- Pb5SeTe4 [C2/m, monoclinic], (100) face, 19.8 Å film: HSE06 calculated band gap 1.2 eV
- AlIn3P2O10 [P1, triclinic]: HSE06@PBE calculated band gap 3.5 eV
- AlGaN2 [P3m1, trigonal], (11-20) face, 7.9 Å film: HSE06@PBE calculated band gap 3.3 eV
- Y2Ge2O7 [C2/m]: PBE0@PBE calculated band gap 6.7 eV
- MnFeNi [Pmmm, orthorhombic]: PBEsol (remark: doubtful) calculated band gap 0.0 eV
- MgSn2O3 [P2_1/m, monoclinic], (010) face, 6.0 Å film: PBE0@PBE calculated band gap 3.1 eV
- HgPBr [Cm, monoclinic], 2D sheet, 3 layers: PBE+D3(BJ) calculated band gap 0.0 eV
- 2H-silicon carbide [P6_3mc, hexagonal], (10-10) face, 10.7 Å film, hydrogen-capped: PBE calculated band gap 2.7 eV; vs measured: bulk SiC (2H, P63mc): band gap 3.3 eV (indirect)
- SiP, sheet: HSE06 calculated band gap 2.5 eV
- Sr2CuO4, (001) film, about 12 Å thick (on the ordered crystal's own axes): HSE06 calculated band gap 0.0 eV
- Li3AgBe4P4 [I4mm, tetragonal]: PBE calculated band gap 0.9 eV
- Na2FeCdAs2 [P-4m2, tetragonal], (001) face, 14.4 Å film: PBEsol calculated band gap 0.0 eV
- AlAsN2O [Cc, monoclinic]: HSE06@PBE calculated band gap 4.8 eV
- indium nitride (InN), (11-20) face, 9.0 Å film: HSE06 calculated band gap 1.1 eV; vs measured: bulk InN (P63mc): band gap 0.69 eV
- Lu2TaNbO8 [Immm, orthorhombic]: PBE calculated band gap 2.3 eV
- Cs2Tl2BrCl5 [I4mm, tetragonal]: HSE06 calculated band gap 1.3 eV
- sodium thioantimonate (Na3SbS4) [I-43m, cubic], (001) face, 17.8 Å film: r2SCAN calculated band gap 2.5 eV
- InVO3 [R-3]: rSCAN calculated band gap 2.6 eV
- ZnPb3 [Pm-3m, cubic]: RPBE calculated band gap 0.0 eV
- SrBi2O6 [P-31m, trigonal], (11-20) face, 5.6 Å film: HSE06 calculated band gap 2.4 eV; vs measured: bulk SrBi2O6 (P-31m): optical gap 1.93 eV (diffuse reflectance)
- beta-LiAsSe2, (010) face, 8.1 Å film: revPBE+D3(BJ) calculated band gap 0.7 eV; vs measured: bulk LiAsSe2 (Cc): band gap 1.11 eV (powder)
- Ga3AlP2As2 [Cm, monoclinic], (010) face, 9.8 Å film: r2SCAN calculated band gap 1.1 eV
- PbSn4SeTe4 [I4mm, tetragonal], (100) face, 9.0 Å film: PBE calculated band gap 0.6 eV
- ZnHgTe2 [R3m, rhombohedral], (11-20) face, 4.5 Å film: r²SCAN+rVV10 calculated band gap 1.9 eV
- YRu2Si2 [I4/mmm, tetragonal], (100) face, 8.3 Å film: PBE calculated band gap 0.0 eV
- MnBi2Te4 [R-3m, rhombohedral], 2D sheet, 2 layers: LDA calculated band gap 0.5 eV; vs measured: MnBi2Te4 (R-3m): band gap 0.06 eV (film, 2 layers, 7 eV laser ARPES)
- TaGe2, (0001) film, about 9 Å thick, with As for the outermost Ge: WC calculated band gap 0.0 eV
- Sc2GaAlN4 [P4/mmm, tetragonal], (110) face, 8.7 Å film: PBE calculated band gap 0.5 eV
- MgCdTe2 [P3m1]: PBEsol+D3 calculated band gap 1.3 eV
- CSi5 [I-4m2, tetragonal]: LDA calculated band gap 0.0 eV
- BN [P-6m2], sheet, 1 layer: PBE0 calculated band gap 6.3 eV; vs measured: BN (P-6m2): optical gap 5.83 eV (film, 1 layer, UV-vis absorption)
- Mg3B2O6 [Pnnm]: HSE06@PBE calculated band gap 7.3 eV